{"compound": "AlRuSr2Se6", "space_group": "#225", "method": "MS2", "density of states within about 0.2 eV of the Fermi level [states/eV per atom]": 0.601, "spin polarisation near the Fermi level [%]": -20.98, "largest spin moment on one atom [μB]": 1.045}
{"compound": "Zn5CdMgO7", "space_group": "#160", "method": "r²SCAN", "volume [Å³ per atom]": 12.4}
{"compound": "Co3RuY2", "space_group": "#166", "method": "PET-OMat-S (machine-learned potential)", "bulk modulus [GPa]": 108}
{"compound": "AgYSe2", "space_group": "#12", "method": "DD-RSH-CAM", "calculated band gap [eV]": 2.88}
{"compound": "ordered NbMo0.5W0.5Se4", "space_group": "#6", "system": "+2% biaxial strain in the (001) plane, other dimensions held", "method": "r2SCAN+D3(BJ)", "remark": "doubtful: the cell's symmetry or starting geometry may have kept it from a lower structure", "mean distance to the nearest neighbour [Å]": 2.575}
{"compound": "ordered Mg0.5Cd0.25Zn0.25S", "space_group": "#8", "method": "r²SCAN", "volume [Å³ per atom]": 22.4}
{"compound": "GaTa3C2", "space_group": "#194", "method": "r²SCAN", "density [g/cm³]": 13.39, "mean distance to the nearest neighbour [Å]": 2.299, "lattice constant a [Å]": 3.097, "lattice constant c [Å]": 19.00, "mean distance from the Ta site to its first shell of neighbours [Å]": 2.203}
{"compound": "Co4CuSe8", "space_group": "F-43m", "system": "+2.4% uniaxial strain along [001]", "method": "r²SCAN", "density [g/cm³]": 6.372, "mean distance to the nearest neighbour [Å]": 2.346, "shortest distance from Cu to its first shell of neighbours [Å]": 2.344, "longest distance from Cu to its first shell of neighbours [Å]": 2.344, "mean transverse strain [%]": -0.817}
{"compound": "Sc3Ca2S6", "space_group": "#12", "method": "HISS", "volume [Å³ per atom]": 21.3}
{"compound": "NiCoFeMn", "space_group": "#119", "method": "MACE-MPA-0 (machine-learned potential)", "bulk modulus [GPa]": 128}
{"compound": "PtIr5", "space_group": "#123", "method": "MACE-MPA-0 (machine-learned potential)", "elastic constant C44 [GPa]": 189.4, "Poisson's ratio (Hill average)": 0.300, "longitudinal speed of sound in a polycrystal [km/s]": 5.350, "transverse speed of sound in a polycrystal [km/s]": 2.861, "elastic Debye temperature [K]": 389.9}
{"compound": "PdFe5", "space_group": "#164", "method": "r²SCAN", "formation energy [eV per atom]": 0.06}
{"compound": "1T-TiSe2", "space_group": "P-3m1", "system": "at 4 GPa, started as P-3c1", "method": "r2SCAN+rVV10", "calculated band gap [eV]": 0.00, "experimental value": "TiSe2 (1T, normal (undistorted) phase, P-3m1) at ambient pressure: band gap = 0.08 eV (single crystal, ARPES)"}
{"compound": "HgTlN3O6", "space_group": "R3", "method": "mTASK", "remark": "doubtful", "hole mass (harmonic mean over directions) [m_e]": 1.367}
{"compound": "GaB2NAs2", "space_group": "#156", "method": "RPA@r2SCAN", "formation energy [eV per atom]": -0.28}
{"compound": "PSe2", "space_group": "#5", "method": "r2SCAN+D3(BJ)", "hole mass (harmonic mean over directions) [m_e]": 1.024}